Computed values

An isolated sheet of TaTe$_{2}$ was studied in PBE (remark: without LO-TO splitting), where its highest-frequency Γ mode without LO–TO splitting equals 216 cm⁻¹.
InAlSe$_{3}$ (space group #155) was studied in MACE-MPA-0+D3(BJ) (machine-learned potential) (remark: without LO-TO splitting), where its highest-frequency Γ mode without LO–TO splitting equals 271 cm⁻¹.
trigonal Te (+3% [1-100] uniaxial strain, lateral dimensions fixed) was studied in PBE+D3(BJ) (remark: without LO-TO splitting), where its highest-frequency Γ mode without LO–TO splitting equals 129 cm⁻¹. Experiment gives unstrained Te (trigonal, P3121) a highest zone-centre phonon of 140 cm⁻¹ (300 K, Raman scattering).
half-Heusler ScPdSb was studied in SevenNet-l3i5+D3(BJ) (machine-learned potential) (remark: without LO-TO splitting), where its highest-frequency Γ mode without LO–TO splitting equals 220 cm⁻¹.
InAlAsSb (space group #160) (-1.5% [0001] uniaxial strain, lateral dimensions fixed) was studied in PBE (remark: without LO-TO splitting), where its highest-frequency Γ mode without LO–TO splitting equals 339 cm⁻¹.
Within PET-OMAD-S (machine-learned potential), In$_{2}$GaP$_{3}$ (space group #44) (+1.6% [010] uniaxial strain) (remark: without LO-TO splitting) is found to have a highest-frequency Γ mode without LO–TO splitting of 348 cm⁻¹.
Al$_{2}$SbAs (space group #115) was studied in r²SCAN (remark: without LO-TO splitting), where its highest-frequency Γ mode without LO–TO splitting equals 364 cm⁻¹.
A sheet of PbZnSe2 (+3% biaxial strain in its plane) was studied in PET-OMat-S+D3(BJ) (machine-learned potential) (remark: without LO-TO splitting), where its highest-frequency Γ mode without LO–TO splitting equals 218 cm⁻¹.